Simulation summary

## V2CoP [I-4, tetragonal]
DFT (PBE) results
volume: 12.1 Å³ per atom

## Ti (titanium) [Fm-3m, cubic]
GFN1-xTB (tight binding) results
volume: 18.3 Å³ per atom
experiment: Ti (P63/mmc): volume 17.66 Å³/atom (diffraction)

## YSc4N5 [R-3m, rhombohedral]
PET-OMAD-S (machine-learned potential) results
volume: 11.8 Å³ per atom

## H4NF [P63mc], +0.5% biaxial strain in the (0001) plane
DFT-LDA results
volume: 9.6 Å³ per atom
experiment: unstrained H4NF (P63mc): volume 10.17 Å³/atom (diffraction)

## Fe9PtPd2 [P4/mmm, tetragonal], (001) in-plane biaxial strain of -1%
MACE-MPA-0 (machine-learned potential) results
volume: 13.0 Å³ per atom

## GeSiC2 [Pmm2, orthorhombic]
GFN1-xTB (tight binding) results
remark: doubtful: it relaxed to a cell whose proportions differ from the given one's by over 8%
volume: 17.7 Å³ per atom

## TaIr2NiSi4 [Pm, monoclinic]
DFT (PBE) results
volume: 14.3 Å³ per atom

## BaSr2O3 [P-3m1]
rigid-ion Morse (force field) results
volume: 18.2 Å³ per atom

## Hf2Ti3N5 [R-3m, rhombohedral], (0001) in-plane biaxial strain of +1%
PET-MAD-S 1.6 (machine-learned potential) results
volume: 10.5 Å³ per atom

## LaTiSi2 [Pmn21], +0.5% biaxial strain in the (001) plane
DFT (PBEsol) results
volume: 19.7 Å³ per atom

## BaPbO3 [Imma]
PET-OMat-S+D3(BJ) (machine-learned potential) results
volume: 16.1 Å³ per atom
experiment: volume 15.44 Å³/atom (diffraction)

## SiO2 (silica) [I4/mmm, tetragonal], ε_[100] = -3%, uniaxial
DFT (r2SCAN) results
volume: 17.2 Å³ per atom
experiment: unstrained SiO2 (P3221): volume 13.03 Å³/atom (diffraction)

## MnCoB2 [Pmn2_1, orthorhombic], ε_[100] = +1%, uniaxial
DFT (PBEsol) results
volume: 7.8 Å³ per atom

## MgZn4O5 [Imm2, orthorhombic], ε_[010] = +2.4%, uniaxial
DFT (r2SCAN) results
volume: 11.9 Å³ per atom

## VPtSi [F-43m, cubic]
DFT (r2SCAN) results
volume: 16.3 Å³ per atom

## La2CuAl [P4/mmm, tetragonal]
PET-OMAD-S (machine-learned potential) results
remark: doubtful: it relaxed to a cell whose proportions differ from the given one's by over 8%
volume: 24.0 Å³ per atom

## beta-AuCd
PET-OMat-S (machine-learned potential) results
volume: 19.5 Å³ per atom
experiment: volume 18.30 Å³/atom (diffraction)

## ThRu2Pb2 [I4/mmm, tetragonal]
PET-OMat-S (machine-learned potential) results
volume: 23.2 Å³ per atom

## PtHg2 [P4/mmm, tetragonal]
DFT (r2SCAN) results
volume: 22.6 Å³ per atom
experiment: volume 21.33 Å³/atom (diffraction)

## Cd2Ge2SSeTe2 [Pm]
rev-vdW-DF2 results
volume: 25.2 Å³ per atom

## WMoS4 [P-6m2], +2% uniaxial strain along [1-100]
PBE+D3(BJ) results
volume: 17.6 Å³ per atom

## CsMn2P2 [I4/mmm, tetragonal], (001) in-plane biaxial strain of +0.8%
DFT-LDA results
volume: 20.0 Å³ per atom
experiment: unstrained CsMn2P2 (I4/mmm): volume 23.87 Å³/atom (diffraction)

## Ti2NbVSi4 [Pmmm, orthorhombic]
PET-OMAD-S (machine-learned potential) results
volume: 14.2 Å³ per atom

## Nb2MoReS8 [Pmm2, orthorhombic], ε_[100] = +0.8%, uniaxial
PBE+D3(BJ) results
volume: 17.8 Å³ per atom

## RuAl (ruthenium aluminide) [P-6m2, hexagonal]
revPBE results
volume: 14.3 Å³ per atom
experiment: RuAl (Pm-3m): volume 13.39 Å³/atom (diffraction)

## LiSbSe2 [Fddd, orthorhombic]
DFT (r2SCAN) results
volume: 23.1 Å³ per atom

## RuIr3O8 [R-3, rhombohedral], (0001) in-plane biaxial strain of -0.8%
DFT (PBE) results
volume: 9.8 Å³ per atom

## TiTaRu2 [P4/mmm, tetragonal], (110) in-plane biaxial strain of -2%
AM05 results
volume: 14.4 Å³ per atom

## Ba2SnTiO6 [P4/mmm, tetragonal]
rigid-ion Morse (force field) results
volume: 13.4 Å³ per atom

## AlInAs2 [P-3m1, trigonal], at p = 1 GPa
GFN1-xTB (tight binding) results
volume: 21.1 Å³ per atom

## SnSi3C2Ge2 [P3m1, trigonal]
PET-OMat-S (machine-learned potential) results
volume: 17.3 Å³ per atom

## RuCoNi2Si8 [R3m, rhombohedral]
PET-MAD-S 1.6 (machine-learned potential) results
volume: 13.3 Å³ per atom